| Crystal | Space group | System | Method | Remark | Result | measured |
|---|---|---|---|---|---|---|
| NaLi₂Se₃S₆ | Imm2 | - | MS1 | - | near-Fermi-level density of states (DOS, window half-width ≈ 0.4 eV) 0.191 states/eV per atom | - |
| HfZrTaN3 | C2/c | - | DFT (PBEsol) | - | atomic volume 11.2 Å³ per atom | - |
| zinc germanium nitride | I4̄2d | - | PET-OMat-S+D3(BJ) (machine-learned potential) | - | Hill shear modulus 96.13 GPa; VRH Young's modulus 242.2 GPa; elastic tensor component C11 248.7 GPa; elastic tensor component C12 123.0 GPa; elastic tensor component C13 133.4 GPa; elastic tensor component C33 237.2 GPa | - |
| MoWRh₆ | P6̄m2 | - | PET-OMAD-S (machine-learned potential) | - | atomic volume 13.8 Å³ per atom | - |
| Na₂LiInBrCl₅ | P1 | - | vdW-DF-cx | doubtful: it includes the strain energy of another functional's geometry | energy of mixing ΔE_mix (reference states: Na₂LiInBr₆ and Na₂LiInCl₆, both in space group R3) 1.454 meV/atom | - |
| B2 RhAl | Pm-3m | -2% biaxial strain in the (110) plane | r²SCAN-L | - | near-Fermi-level density of states (DOS, window half-width ≈ 0.2 eV) 0.304 states/eV per atom; mean Fermi velocity ⟨v_F⟩ 5.249 10⁵ m/s; strain energy 13.78 meV/atom; average in-plane stress (tensile positive) -8.520 GPa | - |
| L12 PdCu3 | Pm-3m | at 3 GPa | DFT (PBEsol) | - | lowest q = 0 optical phonon frequency ν_opt (minus sign if imaginary) 158.9 cm⁻¹ | - |
| chalcopyrite CuBSe₂ | - | - | HSE03 | - | theoretical energy band gap 2.21 eV | - |
| LaNaS₂ | R3m | - | PET-OMAD-S (machine-learned potential) | - | atomic volume 25.5 Å³ per atom | - |
| RbMgSb | P4/nmm | under 1 GPa | DFT (PBEsol) | - | lowest q = 0 optical phonon frequency ν_opt (minus sign if imaginary) 64.47 cm⁻¹ | - |
| gamma′-trinickel aluminide | Pm3̄m | (110)-plane biaxial strain: +2.4% | hybrid DFT (HSE06) | - | atomic volume 11.5 Å³ per atom | - |
| ZrNiSi₂ | P4mm | - | DFT (PBEsol) | - | phonon contribution to the basal-plane electrical resistivity at room temperature 20.04 uOhm cm; phonon-limited electrical resistivity ρ_c at room temperature 28.32 uOhm cm; EPC constant λ 0.470; electronic MFP λ_e (T = 300 K) 6.880 nm | - |
| Ti₃Mn₂Fe | P4/mmm | (001)-plane biaxial strain: +3% | PBEsol+SOC | - | net magnetic moment μ 0.21 μ_B/atom | - |
| VIr₂Rh | P4/mmm | (110)-plane biaxial strain: -2% | DFT (PBEsol) | without LO-TO splitting | highest Γ-point phonon frequency 244 cm⁻¹ | - |
| TaNb2Rh3 | P4/mmm | - | hybrid DFT (HSE06) | - | near-Fermi-level density of states (DOS, window half-width ≈ 0.2 eV) 0.678 states/eV per atom | - |
| Na₅PS | P4/mmm | - | GW (G0W0@r²SCAN) | - | theoretical energy band gap 1.86 eV | - |
| InGa4P2As3 | R3m | -2.4% biaxial strain in the (0001) plane | r²SCANh | - | theoretical energy band gap 1.70 eV | - |
| GeAlGaO4 | Cc | - | DFT (r2SCAN) | - | static dielectric constant 8.2 | - |
| MgPbCdO₂ICl | Cm | - | RS-DDH | - | theoretical energy band gap 4.27 eV | - |
| MnCu2Sb | Fm-3m | - | SevenNet-l3i5 (machine-learned potential) | - | ΔH_f 0.21 eV atom⁻¹ | - |
| Ga₄PAs₃ | Pmm2 | - | r²SCAN0 | - | theoretical lowest direct band-gap energy E_dir 2.552 eV | Ga4PAs3 (alloy, F-43m): band gap 1.72 eV (film, photoluminescence) |
| Li₂ZnSnSTe₃ | Cm | - | AM05 | - | CBM effective mass 0.24 m_0 | - |
| MgHf₂Ti | P4/mmm | - | hybrid DFT (HSE06) | - | elastic tensor component C13 38.67 GPa; elastic tensor component C33 149.2 GPa; elastic tensor component C44 57.27 GPa; Poisson's ratio (Voigt–Reuss–Hill average) 0.232; longitudinal sound velocity v_l (polycrystalline) 4.248 km/s; polycrystalline transverse sound velocity 2.511 km/s | - |
| C₂Cl₄S₂ | P2₁/c | under 3 GPa | PET-OMat-S+D3(BJ) (machine-learned potential) | - | lowest q = 0 optical phonon frequency ν_opt (minus sign if imaginary) 43.43 cm⁻¹ | - |